Computed values

ZnIn3AsTe4 (P1, #1) by DFT-r2SCAN (remark: without LO-TO splitting) → maximum zone-center phonon frequency (no LO-TO splitting) 218 cm-1
Y2CuIn (P4/mmm) by PET-OMAD-S (machine-learned potential) (remark: without LO-TO splitting) → maximum zone-center phonon frequency (no LO-TO splitting) 152 cm-1
ThCr2Si2-type SrRh2As2, +3.6% uniaxial strain along [001] by DFT-r2SCAN (remark: without LO-TO splitting) → maximum zone-center phonon frequency (no LO-TO splitting) 251 cm-1
Hf2TaNbGe2 (Immm, #71), +3% shear strain between [001] and [010] by PET-OMAD-S (machine-learned potential) (remark: without LO-TO splitting) → maximum zone-center phonon frequency (no LO-TO splitting) 262 cm-1
NbW4Mo (C2/m, #12) by DFT-r2SCAN (remark: without LO-TO splitting) → maximum zone-center phonon frequency (no LO-TO splitting) 272 cm-1
CaBi2O6 (P-31m), +1% biaxial strain in the (0001) plane by DFT-r2SCAN (remark: without LO-TO splitting) → maximum zone-center phonon frequency (no LO-TO splitting) 572 cm-1
InAlGe2 (P4/mmm) by PET-OMAD-S (machine-learned potential) (remark: doubtful: it relaxed to a cell whose proportions differ from the given one's by over 8%; without LO-TO splitting) → maximum zone-center phonon frequency (no LO-TO splitting) 220 cm-1
Ga3P2Sb (I-4m2, #119) by DFT-r2SCAN (remark: without LO-TO splitting) → maximum zone-center phonon frequency (no LO-TO splitting) 353 cm-1 [measured: Ga3P2Sb (alloy, F-43m): highest zone-centre phonon = 335 cm⁻¹ (film, Raman scattering)]
Cd3HgSe2Te2 (P3m1, #156) by DFT-PBEsol (remark: without LO-TO splitting) → maximum zone-center phonon frequency (no LO-TO splitting) 186 cm-1
WSe3 (Im-3, #204) by DFT-r2SCAN (remark: without LO-TO splitting) → maximum zone-center phonon frequency (no LO-TO splitting) 273 cm-1
MgNi2Ga (P4/mmm, #123), on the lattice of MgPd2Ga by DFT-HSE06 (remark: without LO-TO splitting) → maximum zone-center phonon frequency (no LO-TO splitting) 257 cm-1
ZrHf2Ru (P4mm, #99) by DFT-HSE06 (remark: without LO-TO splitting) → maximum zone-center phonon frequency (no LO-TO splitting) 206 cm-1
NaLiSrSiO4 (I-4, #82) by r²SCAN+D4 (remark: without LO-TO splitting) → maximum zone-center phonon frequency (no LO-TO splitting) 880 cm-1
alpha-MgCl2 (R-3m) by rVV10 (remark: without LO-TO splitting) → maximum zone-center phonon frequency (no LO-TO splitting) 334 cm-1
Mg5STe4 (Imm2, #44) by DFT-PBEsol (remark: without LO-TO splitting) → maximum zone-center phonon frequency (no LO-TO splitting) 328 cm-1
Ga3N2Sb (Cm, #8) by DFT-PBEsol (remark: without LO-TO splitting) → maximum zone-center phonon frequency (no LO-TO splitting) 717 cm-1